crystal; space group; case; functional; remark; volume [Å^3/atom]; expt.
Ba6 Mo1 O12 W1; R-3, no. 148; biaxial ε_∥ = -1%, (10-10) plane; r2SCAN; -; 18.3; -
C4H20B4Br2N2O6; P-1, no. 2; external pressure of 3 GPa; MACE-MPA-0+D3(BJ) (machine-learned potential); -; 8.7; -
Nb4W2RuCu; R-3m; -; PBEsol; -; 15.9; -
Cs2BaSrTe2F2; P4mm; at 1.5 GPa; PBEsol; -; 30.0; -
Hf1 Ir1; P4/mmm, no. 123; -; r2SCAN; -; 17.2; -
Fe1 Nb1 Ti3; C2/m, no. 12; -; PBEsol; -; 15.0; -
double perovskite Ca3WO6; -; -; r2SCAN; -; 13.0; volume = 12.91 Å³/atom (diffraction)
Al1 Rh2 Ta1; P4/mmm, no. 123; uniaxially strained by -3% along [110]; rev-vdW-DF2; -; 14.4; -
Al3 As7 B2 In2; R3m, no. 160; biaxial ε_∥ = -3%, (0001) plane; LAK; -; 21.6; -
Pt2Mo-type VNi2; Immm; -; PET-OMAD-S (machine-learned potential); -; 11.0; volume = 11.57 Å³/atom (diffraction)
Hg3 Se1 Te2; Cm, no. 8; ordered, space group Cm; Stillinger-Weber (force field); -; 31.8; -
Al4 Ni1 Pt4 Ru1; Amm2, no. 38; -; r2SCAN; -; 14.6; -
Zr2ScRh3; Immm; -; MACE-MPA-0 (machine-learned potential); -; 18.0; -
Ga2 Ir2 Sc1 Sr1; P-3m1, no. 164; -; SevenNet-l3i5 (machine-learned potential); -; 20.6; -
Al3 Cu1 Pt4; P2/m, no. 10; -; SG4; -; 14.0; -
Mg1 Se4 Zn3; Pm, no. 6; -; r2SCAN; -; 23.6; -
As1 In4 N1 P2; Pm, no. 6; biaxial ε_∥ = -2%, (100) plane; r2SCAN; -; 22.8; -
WGe2; P6222; -; LDA; -; 14.6; -
Lu1 Ni1 Pt2; P4/mmm, no. 123; -; PBEsol; -; 15.4; -
Cu1 O1; R3m, no. 160; biaxial ε_∥ = +2.4%, (0001) plane; SevenNet-0 (machine-learned potential); -; 11.8; unstrained Cu1 O1 (C2/c): volume = 10.11 Å³/atom (diffraction)
Fe9 Lu1 Y2; R-3m, no. 166; -; PBEsol; -; 14.0; -
O6 Sc1 Sn2 Ta1; P4/mmm, no. 123; -; PBEsol; -; 13.1; -
C6H11F6N2P; P21/c, no. 14; -; r²SCAN+D3(BJ); doubtful: two programs disagree under rVV10; 9.3; volume = 9.88 Å³/atom (173 K, diffraction)
PdPtNi4B2; Amm2; +0.8% biaxial strain in the (001) plane; r²SCAN+rVV10; -; 10.3; -